DFT results

Task: estimate the LAK result for K2EuSiSe5 (P21/c).
Answer: cell parameter a 11.869 Å, b-axis lattice constant 9.967 Å, c lattice constant 8.987 Å and interaxial angle β 91.16 deg

Q: What does r2SCAN+D4 give for NaInSe2 (R-3m)?
A: The cell parameter a is 3.984 Å and the c lattice constant is 20.749 Å.
In the lab, it shows a = 3.972, c = 20.89 Å (CsCl2I type).

Q: What does BEEF-vdW give for KBO2 (R-3c)?
A: The cell parameter a is 12.984 Å and the c lattice constant is 7.523 Å.
As measured, KBO2 (R-3c) has a = 12.77, c = 7.35 Å.

Q: What does B3LYP give for ceria (cerium dioxide) (Fm-3m)?
A: The cell parameter a is 5.462 Å.
Experimentally, it has a = 5.4 Å (fluorite, powder, X-ray diffraction).

Task: estimate the MS2 result for alpha-aluminium oxyhydroxide.
Answer: cell parameter a 9.414 Å, b-axis lattice constant 2.842 Å and c lattice constant 4.427 Å
When it is measured, a = 9.425, b = 2.845, c = 4.401 Å (diffraction, on the paper's own axes).

Q: What does r2SCANh give for K2SO4 (Pnma)?
A: The cell parameter a is 7.445 Å, the b-axis lattice constant is 5.733 Å and the c lattice constant is 10.022 Å.
Experimentally, it has a = 7.429, b = 5.73, c = 10.01 Å (100 K, diffraction, on the paper's own axes).

Task: estimate the rVV10 result for CaI2 (P-3m1).
Answer: cell parameter a 4.487 Å and c lattice constant 6.920 Å
Experimentally, it has a = 4.48 Å (CdI2 type).

Q: What does vdW-DF3-opt2 give for gold(III) chloride (P21/c)?
A: The cell parameter a is 6.386 Å, the b-axis lattice constant is 10.952 Å, the c lattice constant is 6.435 Å and the interaxial angle β is 113.97 deg.
In experiments on it, a = 6.57, b = 11.04, c = 6.44 Å (X-ray cell quoted from Acta Cryst. 11, on the paper's own axes).

Q: What does r2SCANh give for potassium blue bronze (K3Mo10O30)?
A: The cell parameter a is 18.466 Å, the b-axis lattice constant is 7.512 Å, the c lattice constant is 9.992 Å and the interaxial angle β is 118.79 deg.

Q: What does MS2 give for alpha-calcium silicon nitride?
A: The cell parameter a is 5.108 Å, the b-axis lattice constant is 10.172 Å and the c lattice constant is 14.817 Å.
In experiments on CaSiN2 (Pbca), a = 5.123, b = 10.207, c = 14.823 Å (150 K, diffraction, on the paper's own axes).

Task: estimate the r2SCAN0 result for Pb4V2O4(Se2O5)(SeO3)4 (Fdd2).
Answer: cell parameter a 12.293 Å, b-axis lattice constant 24.990 Å and c lattice constant 13.045 Å
In the lab, Pb4V2O4(Se2O5)(SeO3)4 (Fdd2) shows a = 12.215, b = 25.029 Å (single crystal, 296 K, single-crystal X-ray diffraction, on the paper's own axes).

Q: What does BEEF-vdW give for red bronze KMo3O9 (C2/m)?
A: The cell parameter a is 15.368 Å, the b-axis lattice constant is 7.687 Å, the c lattice constant is 6.521 Å and the interaxial angle β is 93.15 deg.